Al4V2O9 [P-3c1] by HSE06 => energy of formation -3.00 eV/atom
KTh2Ga2Ge2N2 [R-3m] by r²SCAN+rVV10 => density 6.93 g/cm³, energy above competing phases -2 meV/atom, cohesive energy 5.14 eV/atom, states at Fermi level 0.34 per eV per atom
PrLuO3 [Pnma] by HSE06 (remark: 4f levels left out) => calculated least direct gap 6.22 eV
TiNi2Pd [P4/mmm] by r2SCAN => volume 12.6 Å³/atom
LiSi2N3 [Cc] by r2SCAN => bulk modulus 178 GPa
Ba2Ca3Si2N6 (11-4) [C2/m] by r2SCAN => surface energy 0.79 J/m2
Ba3TiO5 [P4/ncc] by HSE06 => calculated least direct gap 4.53 eV, calculated band gap with spin-orbit coupling 4.52 eV, density 5.49 g/cm³, energy above competing phases -5 meV/atom
Ta2AlC MAX phase [P63/mmc] by r2SCAN => bulk modulus 208 GPa; vs lab value: bulk modulus 251 GPa (by compression in a diamond-anvil cell)
HfSn2O6 [P42/mnm] by G0W0 with the Bethe-Salpeter equation (from r²SCAN) => calculated optical gap by G0W0 and the Bethe-Salpeter equation 4.40 eV, energy of the lowest direct exciton by G0W0 and the Bethe-Salpeter equation 4.40 eV, calculated binding energy of the exciton that the optical gap counts 0.25 eV
ScCo16Si15 [R3] by r2SCAN => shear modulus 117 GPa, Young's modulus 300 GPa
Ba2Pt3O8 (0001) [R-3m] by r2SCAN => surface energy 0.60 J/m2
Li6MgTe4 [Fd-3m] by r²SCAN+rVV10 => volume 25.1 Å³/atom
Pt3AgSn4 (10-10) [P63/mmc] by r²SCAN+rVV10 => surface energy 1.19 J/m2
PdW2N3 [P-6m2] by PBEsol => shear modulus 131 GPa, Young's modulus 346 GPa
Sc6Cu23 [Fm-3m], H interstitial defect (H_i) by r2SCAN => binding energy of one added H atom 0.73 eV, volume that one added H atom takes up -1.7 Å³, change of the cell's net moment with one H atom added 0.00 μB
Ba8Zr3Ta4O24 [I4/mmm] by r2SCAN => net moment 0.00 μB/atom
Si2O3Te (11-1) [P21] by r²SCAN+rVV10 (remark: may be polar) => surface energy 1.17 J/m2
Cs4NaSnWO3F9 [P21/m] by r2SCAN => density 5.13 g/cm³, cohesive energy 4.52 eV/atom
SrNdGaO4 [P4/nmm] by r2SCAN => shear modulus 70 GPa, Young's modulus 179 GPa
ilmenite-type ZnGeO3 (0001) [R-3], against: InP by r²SCAN+rVV10 => semilocal ionisation energy 6.74 eV, semilocal electron affinity 3.57 eV
Na6O(SO4)2 [Fm-3m] by PBEsol => shear modulus 22 GPa, Young's modulus 56 GPa
TlV3O6 (001) [P21/m] by r2SCAN (remark: on (001), next to Tl) => energy of H2's fragments side by side in r2SCAN 1.79 eV
Cs4SnSe4 [P-43n], nonmagnetic calculation by r2SCAN => energy of formation -1.25 eV/atom
Al3SbTe2 [P3m1] by HSE06 => calculated least direct gap 1.50 eV, calculated band gap with spin-orbit coupling 1.18 eV
PmCd2F7 (21-30) [P63/mmc] by r²SCAN+rVV10 => surface energy 0.80 J/m2
LiRuO3 [C2/m] by r2SCAN => volume 11.0 Å³/atom
InSnAsO6 [P-31c] by DD-r²SCANH with spin-orbit coupling => calculated band gap 4.38 eV
Pb2Bi2O4Se [I4/mmm] by HSE06 => calculated least direct gap 2.23 eV
Nd2Ni2Sn [Immm] by PBEsol => energy of formation -0.53 eV/atom
Al3H4F5 [C2/c] by HSE06 => energy of formation -2.05 eV/atom
BaBeSe2 [I-42d] by r²SCANh => calculated band gap 2.63 eV
Sc3Hf2B4N3 (01-15) [R-3m] by r2SCAN => surface energy 2.47 J/m2